Simulation summary

tetragonal WOCl4 (I4); r2SCAN, corrected for spin-orbit coupling; formation energy from the elements: -1.38 eV per atom; vs expt.: formation enthalpy -161.7 kcal/mol
MoPt (Pmma); revPBE; lattice parameter a: 4.515 Å; lattice parameter b: 2.759 Å; unit-cell parameter c: 4.987 Å; vs expt.: a = 4.475, b = 2.729, c = 4.914 Å (on the paper's own axes)